When Al4P2AsSb [P-4m2, No. 115] is calculated with MGGAC, the calculated band gap is 1.46 eV. When CsAgHgSe2 [I-4m2, No. 119] is calculated with HSE06, the calculated band gap is 1.05 eV. We ran r²SCAN on AgCuAl2Se4 [I-42m, No. 121] and found that its calculated band gap is 1.10 eV. When Au3Mn2 [I4/mmm] is calculated with HSE12 (remark: not the ground state), the calculated band gap is 0.00 eV. We ran HISS on TlAlSSe [Pm, No. 6] and found that its calculated band gap is 1.07 eV. We ran MS2 on Al2B4N5Sb [R3, No. 146] (in the Al2B4N5As lattice) and found that its calculated band gap is 2.88 eV. When Ca6SiGeO2 [Fm-3m, No. 225] is calculated with BEEF-vdW (remark: doubtful: the gap is so narrow that the bands may be crossed or inverted), the calculated band gap is 0.06 eV. Experimentally, Ca6SiGeO2 (alloy, Pnma) has a band gap of 0.84 eV (diffuse reflectance). When V4FeMo3 [Fmmm] is calculated with HISS, the calculated band gap is 0.00 eV. When Al2AsSb [P-4m2] (+2.4% biaxial strain in the (001) plane, other dimensions held) is calculated with HSE06, the calculated band gap is 1.31 eV. We ran HSE06 on ZrSc5C3 [Cm] and found that its calculated band gap is 0.00 eV. When MgZn3O4 [I-42m, No. 121] (+1% strain applied along the [100] axis) is calculated with AM05, the calculated band gap is 1.37 eV. Measurements on MgZn3O4 (alloy, P63mc) find a band gap of 3.83 eV (film, optical absorption). When Na2LiTlI4 [Cmmm, No. 65] ((010) biaxial strain, ε = -0.5%) is calculated with RS-DDH, the calculated band gap is 4.20 eV. When D03 Fe3Ga (at 4 gigapascals) is calculated with HISS, the calculated band gap is 0.00 eV. When Mg2Zn3S4Te [R3m] is calculated with TASK, the calculated band gap is 1.66 eV. When Zr4Ga2CN [P-3m1, No. 164] is calculated with HSE12s, the calculated band gap is 0.00 eV. When HgZnSn2Bi4 [I-4, No. 82] is calculated with PBEsol+D3(BJ), the calculated band gap is 0.00 eV. We ran HISS+SOC on Zr2WTiSi4 [Pm, No. 6] and found that its calculated band gap is 0.00 eV. We ran HSE06 on InScAl3N5 [R3m, No. 160] (in the InGaAl3N5 lattice) and found that its calculated band gap is 2.78 eV. When HgPbZn3S3Te2 [Cm] is calculated with r2SCANh, the calculated band gap is 1.80 eV. We ran HSE06+D3(BJ) on TiMoS4 [R3m, No. 160] (-2.4% [1-100] uniaxial strain, lateral dimensions fixed) and found that its calculated band gap is 0.00 eV. We ran HSE06 on BeAg2I3Br [Cm, No. 8] and found that its calculated band gap is 3.59 eV. When Ni2CuGa [P4/mmm, No. 123] is calculated with HSE06, the calculated band gap is 0.00 eV. We ran r2SCAN+D3(BJ) on K2SnSe3 [P-1, No. 2] ((001) biaxial strain, ε = -1.5%) and found that its calculated band gap is 2.14 eV. When Zr2TiN3 [Immm, No. 71] is calculated with HSE06, the calculated band gap is 0.00 eV.